Computed values

Ga5AlN2As4 (Cm) | r2SCAN | a-axis length 15.98 Å | cell parameter along the b axis 3.746 Å | cell parameter along the c axis 7.578 Å | density 5.296 g/cc | mean nearest-neighbor separation 2.164 Å | ∠(a, c) of the conventional cell 103.5 °
C2H5N11O2 (P-1) | HSE06+D3 | a-axis length 7.215 Å | cell parameter along the b axis 7.227 Å | cell parameter along the c axis 8.787 Å | density 1.705 g/cc | mean nearest-neighbor separation 1.190 Å | shortest N–neighbor distance in the first coordination shell 1.030 Å [expt.: a = 7.108, b = 7.304, c = 8.78 Å (single crystal, 153 K, single-crystal X-ray diffraction, on the paper's own axes)]
Si7Ge2Sn5 (R3m), at 1 GPa | r2SCAN | a-axis length 4.140 Å | cell parameter along the c axis 71.02 Å | density 4.421 g/cc | mean nearest-neighbor separation 2.467 Å | shortest Si–neighbor distance in the first coordination shell 2.335 Å | d_max from Si to its first coordination shell 2.585 Å
TaW4MoAs6 (P3m1), uniaxially strained by +1.6% along [0001] | r2SCAN | a-axis length 3.025 Å | cell parameter along the c axis 26.72 Å | density 11.46 g/cc | mean nearest-neighbor separation 2.543 Å | shortest W–neighbor distance in the first coordination shell 2.530 Å | d_max from W to its first coordination shell 2.572 Å
Ni2V2O7 (C2/c) | r2SCAN (remark: not the ground state) | a-axis length 7.523 Å | cell parameter along the b axis 8.084 Å | cell parameter along the c axis 10.13 Å | density 3.834 g/cc | mean nearest-neighbor separation 1.740 Å | ∠(a, c) of the conventional cell 111.4 °
C15 TiCr2 | r2SCAN | a-axis length 6.808 Å | density 6.394 g/cc | mean nearest-neighbor separation 2.545 Å | shortest Cr–neighbor distance in the first coordination shell 2.407 Å | d_max from Cr to its first coordination shell 2.407 Å [expt.: a = 6.91 Å]
InCdTiCl6 (P312) | PBEsol | a-axis length 6.597 Å | density 3.301 g/cc | mean nearest-neighbor separation 2.505 Å
wurtzite BP (P63mc) | HSE06 | a-axis length 3.179 Å | cell parameter along the c axis 5.271 Å | density 3.007 g/cc | mean nearest-neighbor separation 1.951 Å | shortest P–neighbor distance in the first coordination shell 1.951 Å | d_max from P to its first coordination shell 1.973 Å [expt.: BP (cubic, F-43m): density 2.97 g/cm³]
C26H16 (P-1), at 0.5 GPa | r²SCAN+D3(BJ) | a-axis length 6.461 Å | cell parameter along the b axis 7.007 Å | cell parameter along the c axis 15.92 Å | density 1.531 g/cc | mean nearest-neighbor separation 1.158 Å | shortest C–neighbor distance in the first coordination shell 1.082 Å [expt.: C26H16 (P-1): a = 6.292, b = 7.673, c = 16.424 Å (single crystal, 123 K, single-crystal X-ray diffraction, on the paper's own axes)]
TaPtSe3Te (Cm), -1% biaxial strain in the (100) plane | r²SCAN+D3(BJ) | a-axis length 14.09 Å | cell parameter along the b axis 3.605 Å | cell parameter along the c axis 6.095 Å | density 8.792 g/cc | mean nearest-neighbor separation 2.541 Å | shortest Ta–neighbor distance in the first coordination shell 2.449 Å
Au5Ni4 (C2/m), no spin | PBEsol | a-axis length 8.736 Å | cell parameter along the b axis 3.695 Å | cell parameter along the c axis 8.284 Å | density 15.95 g/cc | mean nearest-neighbor separation 2.641 Å
Sc2Hf3N4 (P-3m1) | r2SCAN | a-axis length 3.200 Å | cell parameter along the c axis 12.96 Å | density 9.847 g/cc | mean nearest-neighbor separation 2.238 Å
Ba2NiFe2O6 (Cmce) | PBE+U | a-axis length 5.472 Å | cell parameter along the b axis 21.08 Å | cell parameter along the c axis 5.885 Å
C3H6N10O3 (P1) | r²SCAN+D3(BJ) (remark: doubtful) | a-axis length 3.979 Å | d_max from O to its first coordination shell 1.270 Å [expt.: a = 3.994, b = 6.999, c = 7.979 Å (single crystal, 296 K, single-crystal XRD, on the paper's own axes)]
Cu2Cr3TaS8 (R-3m) | r2SCAN (remark: not the ground state) | a-axis length 7.085 Å | cell parameter along the c axis 16.98 Å | density 4.862 g/cc | mean nearest-neighbor separation 2.304 Å
Cr6FeCoB4 (Amm2), (001)-plane biaxial strain: -1.6% | r2SCAN | a-axis length 4.114 Å | cell parameter along the b axis 6.990 Å | cell parameter along the c axis 7.314 Å | density 7.422 g/cc | mean nearest-neighbor separation 2.114 Å | shortest B–neighbor distance in the first coordination shell 2.032 Å
Pb3Sb2O8 (C2/m), (001)-plane biaxial strain: +1.5% | r²SCAN+rVV10 | a-axis length 11.15 Å | cell parameter along the b axis 6.560 Å | cell parameter along the c axis 7.996 Å | density 7.851 g/cc | mean nearest-neighbor separation 2.030 Å | shortest Sb–neighbor distance in the first coordination shell 1.905 Å [expt.: unstrained Pb3Sb2O8 (monimolite, Fd-3m): density 6.58 g/cm³ (293 K)]
VPd6In (P4/mmm) | r2SCAN | a-axis length 3.926 Å | cell parameter along the c axis 7.906 Å | density 10.96 g/cc | mean nearest-neighbor separation 2.734 Å | shortest In–neighbor distance in the first coordination shell 2.776 Å | d_max from In to its first coordination shell 2.853 Å
In3GaTeSe3 (R3m) | HSE06+D3 | a-axis length 4.032 Å | cell parameter along the c axis 51.54 Å | density 5.345 g/cc | mean nearest-neighbor separation 2.651 Å | shortest Se–neighbor distance in the first coordination shell 2.548 Å | d_max from Se to its first coordination shell 2.642 Å
CuCN2 (R-3m), uniaxially strained by -1.5% along [0001] | r2SCAN | a-axis length 3.184 Å | cell parameter along the c axis 13.75 Å | density 4.273 g/cc | mean nearest-neighbor separation 1.454 Å | shortest N–neighbor distance in the first coordination shell 1.231 Å | d_max from N to its first coordination shell 1.231 Å
Sc3Sn (Pm-3m) | r2SCAN | a-axis length 4.514 Å | density 4.579 g/cc | mean nearest-neighbor separation 3.192 Å
FeSn4 (P4/mcc), (001)-plane biaxial strain: +0.5% | PBEsol | a-axis length 6.143 Å | cell parameter along the c axis 5.859 Å | density 7.972 g/cc | mean nearest-neighbor separation 2.672 Å | shortest Sn–neighbor distance in the first coordination shell 2.672 Å | d_max from Sn to its first coordination shell 2.672 Å
AgCuHgGeSe4 (C2) | r2SCAN | a-axis length 8.375 Å | cell parameter along the b axis 11.33 Å | cell parameter along the c axis 5.923 Å | density 6.356 g/cc | mean nearest-neighbor separation 2.467 Å
Ta2MnCuPt12 (I4/mmm), +0.5% biaxial strain in the (001) plane | PBEsol | a-axis length 5.573 Å | cell parameter along the c axis 15.40 Å | density 19.59 g/cc | mean nearest-neighbor separation 2.740 Å | shortest Cu–neighbor distance in the first coordination shell 2.756 Å | d_max from Cu to its first coordination shell 2.786 Å